First-principles data

* (0 0 1)-oriented pyrite PdSe$_{2}$ surface, 9.3 Å film: DFT-PBEsol WF 4.78 eV; vs expt.: PdSe2 (puckered pentagonal layered, Pbca): work function 4.88 eV (film, 20 layers, Kelvin probe force microscopy)
* (0 1 0)-oriented NiPtGeSi surface [Pmc2$_{1}$], 17.7 Å film: DFT-PBE WF 4.47 eV
* (1 0 1)-oriented PtCoSi$_{4}$ surface [P4/mmm], 6.4 Å film: DFT-PBE WF 4.88 eV
* (0 1 0)-oriented ordered PtGe$_{0.5}$Si$_{0.5}$ surface [P2$_{1}$/m], 3.7 Å film: rSCAN WF 5.09 eV
* (1 1 0)-oriented Zr$_{3}$Si surface [P4$_{2}$/n], 7.7 Å film: DFT-PBEsol WF 3.45 eV
* TiVO4 [Cmmm], (010) surface, 13.2 Å film: DFT (r2SCAN) WF 5.85 eV
* (0 1 0)-oriented PdPtGeSi surface [Pmc2$_{1}$], 6.1 Å film: r²SCAN+SOC WF 4.27 eV
* (1 0 1)-oriented Fe$_{2}$SrAs$_{2}$ surface [I4/mmm], 11.3 Å film: DFT (r2SCAN) (remark: doubtful) WF 4.47 eV
* (0 1 0)-oriented ordered Zr$_{0.5}$Ti$_{0.5}$Si$_{2}$ surface [Amm2], 3.6 Å film: DFT (LDA) WF 4.55 eV
* clinocervantite (SbO$_{2}$), (1 0 0) surface plane, 8.7 Å film: DFT (r2SCAN) WF 7.11 eV
* (1 1 0)-oriented Ag$_{2}$Mg surface [C2/m], 5.9 Å film: DFT (LDA) WF 4.24 eV
* (1 1 0)-oriented rock-salt LuS surface [Fm-3m], 7.5 Å film: DFT-PBEsol WF 3.18 eV
* Ni$_{2}$LaSi$_{2}$, (100) slab, about 8 Å thick (on the ordered crystal's own axes), with Sr for the outermost La: DFT-PBEsol WF 3.70 eV
* (1 1 0)-oriented CuAgO$_{4}$ surface [Imma], 4.1 Å film: PBE+D3(BJ) WF 7.55 eV
* FeCoPd2 [Pmmm], (110) surface, 8.7 Å film: DFT-PBE WF 4.83 eV
* (10-11)-oriented R8 Si surface, 19.6 Å film, hydrogen-capped: DFT-PBEsol WF 4.10 eV
* (1 0 0)-oriented MnP-type NiSi surface [Pnma], 7.8 Å film: DFT-PBE WF 4.84 eV; vs expt.: NiSi (Pnma): work function 4.82 eV
* (1 0 0)-oriented Ni$_{2}$YSi$_{2}$ surface [I4/mmm], 3.9 Å film: DFT (r2SCAN) WF 4.34 eV
* (1 1 0)-oriented Mo$_{2}$W$_{2}$Ta surface [I4/mmm], 4.5 Å film: DFT-PBE WF 4.49 eV
* Mo2Se2TeS, sheet: DFT-PBEsol WF 4.98 eV
* (0001)-oriented Fe$_{2}$Mn surface [P-3m1], 9.7 Å film: DFT-PBE (remark: doubtful) WF 4.00 eV
* ordered HfTe$_{1.5}$S$_{1.5}$, 2D sheet, under +1% of biaxial strain in its plane: r²SCAN+D3(BJ)-ATM WF 4.49 eV
* (0 1 0)-oriented ordered NiSi$_{0.5}$Ge$_{0.5}$ surface [Pmc2$_{1}$], 11.3 Å film: DFT-PBE WF 4.36 eV
* (0 0 1)-oriented B20 CoGe surface, 9.3 Å film: optB86b-vdW WF 4.67 eV